First-principles data

Calculations on orthorhombic Eu$_2$Ga$_9$Pt$_2$Tm [Immm] with PBE+U yield a formation energy from the elements of -0.58 eV/atom.
Calculations on cubic Au$_3$In [Fm$\bar{3}$m] with TPSS yield a formation energy from the elements of -0.10 eV/atom.
With rev-vdW-DF2, we obtain for rhombohedral Bi$_2$Ge$_2$Te$_5$ [R3m] a formation energy from the elements of -0.15 eV/atom. In the lab, Bi2Ge2Te5 (P-3m1) shows a formation enthalpy of -210 kJ/mol (powder, 298 K, EMF of concentration cells).
With r2SCAN, we obtain for rhombohedral HfW [R$\bar{3}$m] a formation energy from the elements of 0.47 eV/atom.
With PBE, we obtain for hexagonal zirconium nitride [P6$_3$/mmc] a formation energy from the elements of -1.79 eV/atom. As measured, ZrN (Fm-3m) has a formation enthalpy of -87 kcal/mol (298 K).
With r2SCAN, we obtain for monoclinic B$_8$FeMo [C2/m] (remark: doubtful: it includes the strain energy of another functional's geometry) a formation energy from the elements of -0.09 eV/atom.
Calculations on monoclinic Si$_4$TiWZr$_2$ [Pm] with PBEsol (remark: doubtful: it includes the strain energy of another functional's geometry) yield a formation energy from the elements of -0.68 eV/atom.
With PBE, we obtain for Cd4SeTe3 [P3m1] (remark: doubtful: it includes the strain energy of another functional's geometry) a formation energy from the elements of -0.48 eV/atom.
With r2SCAN, we obtain for orthorhombic NbO$_4$Ti [Cmmm] a formation energy from the elements of -3.04 eV/atom.
Calculations on cubic perovskite potassium bismuthate with PBE yield a formation energy from the elements of -1.06 eV/atom.
With PET-MAD-S 1.6 (machine-learned potential), we obtain for orthorhombic Si$_4$TiW$_2$Zr [Pmm2] (remark: doubtful: it relaxed to a cell whose proportions differ from the given one's by over 8%) a formation energy from the elements of -0.25 eV/atom.
With PBEsol, we obtain for TiV2NbO8 [C2/m] (remark: doubtful: it includes the strain energy of another functional's geometry) a formation energy from the elements of -2.75 eV/atom.
With PET-MAD-S 1.6 (machine-learned potential), we obtain for tetragonal B$_3$PSb$_2$ [I$\bar{4}$m2] a formation energy from the elements of 0.16 eV/atom.
With PBEsol, we obtain for CoNi3Ge2Si2 [Pm] (remark: doubtful: it includes the strain energy of another functional's geometry) a formation energy from the elements of -0.46 eV/atom.
Calculations on rhombohedral BN$_2$Sc [R3m] with LDA yield a formation energy from the elements of -1.26 eV/atom.
Calculations on trigonal CrNiSTe [P3m1] with PBEsol yield a formation energy from the elements of -0.22 eV/atom.